Computed values

Crystal  Space group  Case  Functional  Remark  Result  experiment
ordered Mg0.25Cd0.75S0.75Se0.25  Cm  -  DFT-PBEsol  -  v_L (polycrystal) 4.214 km s⁻¹; polycrystalline shear wave velocity 1.924 km s⁻¹; θ_D from elastic constants 220.8 K  -
PtCl2Br2  P2/m  -  HSE06+D3(BJ)  doubtful  calculated lowest direct band-gap energy E_dir 1.910 eV  -
Sc2InY2N5  I4mm  -  MS1  -  calculated band gap 0.74 eV  -
Fr2CuAgTiTe4  C222  -  PET-MAD-S 1.6+D3(BJ) (machine-learned potential)  -  average volume per atom 34.7 Å³ per atom  -
ordered AlP0.5Sb0.5  Pmc21  -  DFT-HSE06  -  calculated band gap 1.46 eV  -
SiC  P-6m2  at 4 GPa  BEEF-vdW  -  average volume per atom 13.1 Å³ per atom  SiC (R3m) at ambient pressure: volume 10.36 Å³/atom (diffraction)
ordered Hf1.5Zr0.5CN  Cmmm  -  LAK  doubtful: it includes the strain energy of another functional's geometry  E_form -1.52 eV per atom  -
K3Bi3Te2SSe3  Cm  -  optB88-vdW  -  average volume per atom 32.6 Å³ per atom  -
ScLaRu2Sn2  P4mm  -  MACE-MPA-0 (machine-learned potential)  -  B_0 60 GPa  -
Al4SiC4  P63mc  +1% uniaxial strain along [1-100]  MS2  -  strain energy 1.106 meV atom⁻¹; σ_uniaxial (tensile > 0) 3.270 GPa  -
Pb2Zn2Se3Te  Cm  -  DFT-r2SCAN  doubtful  conduction-band effective mass 0.25 mₑ  -
BaCaZnIn  F-43m  -  PET-OMat-S (machine-learned potential)  -  average volume per atom 32.4 Å³ per atom  -
SnPb2ZnSeTe3  Pm  -  DFT-r2SCAN  -  conduction-band effective mass 0.23 mₑ  -
ordered BeSe0.4Te0.6  I-4m2  -  DFT-HSE06  -  average volume per atom 20.1 Å³ per atom  -
ordered BaGa2Te1.5Se2.5  Pm  -  PET-OMat-S (machine-learned potential)  -  B_0 23 GPa  -
Mg4IrCu  I422  -  PET-OMAD-S (machine-learned potential)  -  B_0 69 GPa  -